DFT results

At the PBEsol level, iron(III) sulfide (space group #167) (-3% uniaxial deformation along [0001]) shows a volume per atom of 13.0 Å^3/atom. At the PBE level, cubic cobalt diselenide (uniaxial [111] strain of +2%, laterally clamped) shows a DOS within ~0.4 eV of E_F of 0.730 states/eV per atom, a strain energy of 3.763 meV/atom and a uniaxial stress (tension positive) of 3.425 GPa. At the PBE level, L12 Fe3Pt ((001) in-plane biaxial strain of -1.2%) shows a net spin moment of 2.06 Bohr magnetons per atom. As measured, unstrained Fe3Pt (Cu3Au type, Pm-3m) has a saturation moment per atom of 2.24 μB (0 K, ordered state). According to r²SCAN, Bi2O2ICl (space group #31) (remark: doubtful: it includes the strain energy of another functional's geometry) has a formation energy from the elements of -1.15 eV per atom. According to SevenNet-l3i5 (machine-learned potential), CuScHfTiO6 (space group #146) has a formation energy from the elements of -2.82 eV per atom. At the PET-OMAD-S (machine-learned potential) level, SiGe7 (space group #156) (-3% uniaxial deformation along [0001]) (remark: without LO-TO splitting) shows a highest phonon wavenumber at q = 0 (without LO–TO splitting) of 395 cm⁻¹. According to PBEsol, MgCd2ZnO4 (space group Pm) (+1% uniaxial strain along [001]) has a unit-cell parameter a of 5.234 Å, a lattice constant b of 3.400 Å, a lattice parameter c of 6.192 Å, a calculated density of 5.704 g/cm^3, an average nearest-neighbor distance of 2.026 Å and a minimum first-shell coordination distance d_min of Mg of 1.962 Å. According to r²SCAN, spinel cadmium chromium sulfide (space group #227) has a volume per atom of 19.4 Å^3/atom. Measurements on CdCr2S4 (Fd-3m) find a volume of 19.05 Å³/atom (diffraction). At the PBE+D3(BJ) level, 1T-TiSe2 (space group P-3m1) shows a calculated density of 5.549 g/cm^3, an average nearest-neighbor distance of 2.541 Å, a unit-cell parameter a of 3.483 Å, a lattice parameter c of 5.862 Å and a mean bond length between the Se site and its 3 nearest neighbours of 2.541 Å. Experiment gives it a density of 5.26 g/cm³ (hexagonal) and a = 3.54 Å (CdI2 type). According to PBEsol+D3(BJ), tetragonal lanthanum oxychloride ((100) in-plane biaxial strain of +3%) (remark: doubtful) has a hole effective mass (harmonic mean over directions) of 1.012 m_e. According to PBE+D3, Ba2Ag2PAs (space group #187) has a volume per atom of 27.1 Å^3/atom. At the PBE level, Tl2Ga2SeTe3 (space group Fmm2) shows a calculated density of 6.695 g/cm^3, an average nearest-neighbor distance of 2.787 Å, a unit-cell parameter a of 6.824 Å, a lattice constant b of 12.06 Å, a lattice parameter c of 12.17 Å and a mean bond length between the Tl site and its 10 nearest neighbours of 3.584 Å. According to PBE, TlInP2 (space group #160) ((11-20) in-plane biaxial strain of -1%) has an out-of-plane strain ε_⊥ for the (11-20) orientation of 0.680 %. At the PET-OMAD-S (machine-learned potential) level, ScPb2PS6 (space group #225) shows a formation energy from the elements of -0.47 eV per atom. At the HSE06 level, lead hafnate (space group #160) ((0001) in-plane biaxial strain of +1%) shows a computed minimum direct band gap of 4.094 eV. As measured, unstrained PbHfO3 (perovskite, Pbam) has a band gap of 3.4 eV (optical measurement). According to PBE, InGaScAlO6 (space group Cm) (-1.5% biaxial strain in the (001) plane) has a strain energy of 5.363 meV/atom and an average in-plane stress (tensile positive) of -4.455 GPa. At the HSE06 level, a two-dimensional crystal of Sn2VS4Se2 shows a highest spin moment of any atom of 1.361 μ_B. According to PBEsol, Zr3TiO8 (space group Amm2) (remark: doubtful) has a hole effective mass (harmonic mean over directions) of 1.657 m_e. At the PBEsol level, lead zirconate (space group #62) (+1% uniaxial deformation along [010]) shows a computed bandgap energy of 2.72 eV. At the r²SCAN+rVV10 level, AuAg3Sn4 (space group P2/m) shows a DOS within ~0.2 eV of E_F of 0.340 states/eV per atom. According to rev-vdW-DF2, CdSnO2 (space group #99) has a computed bandgap energy of 0.60 eV. At the r²SCAN level, SbTiNbO6 (space group P-1) (+1% biaxial strain in the (001) plane, other dimensions held) shows a hole effective mass (harmonic mean over directions) of 1.083 m_e, a strain energy of 1.720 meV/atom and an average in-plane stress (tensile positive) of 2.669 GPa. According to PBEsol, Ga3AlN2As2 (space group #35) ((001) biaxial strain, ε_∥ = +2%, ε_⊥ = 0) has an average nearest-neighbor distance of 2.129 Å, a minimum first-shell coordination distance d_min of N of 1.982 Å and a longest N bond length in the first coordination shell of 2.106 Å. According to PBE, PdAuAgIn (space group #166) has a volume per atom of 18.0 Å^3/atom. According to LAK, Pb2SSe (space group #123) (+1% uniaxial deformation along [001]) has a strain energy of 0.943 meV/atom and a uniaxial stress (tension positive) of 1.019 GPa. At the r²SCAN level, TiMo3 (space group R-3m) shows a volume per atom of 15.7 Å^3/atom. At the optB88-vdW level, InBSb2 (space group #160) (under an applied pressure of 1.5 GPa) (remark: doubtful) shows an average Fermi velocity of 4.554 10⁵ m/s. According to GFN1-xTB (tight binding), rocksalt silver chloride (space group #225) (-1.5% uniaxial deformation along [110]) has a strain energy of 0.146 meV/atom and a uniaxial stress (tension positive) of -0.145 GPa. At the CHGNet 0.3.0 (machine-learned potential) level, Si2CGe (space group #8) (remark: doubtful: it relaxed to a cell whose proportions differ from the given one's by over 8%) shows a volume per atom of 14.7 Å^3/atom. According to revTPSS, CdZnTe2 (space group #115) ((001) biaxial strain, ε_∥ = -3%, ε_⊥ = 0) has an electron effective mass of 0.10 m_e. At the vdW-DF-C09 level, CaAgGe (space group #189) ((0001) in-plane biaxial strain of +0.5%) shows a volume per atom of 21.0 Å^3/atom. According to PBEsol, Na2LiAlH6 (space group #225) (+1% uniaxial deformation along [110]) has a strain energy of 0.162 meV/atom and a uniaxial stress (tension positive) of 0.701 GPa.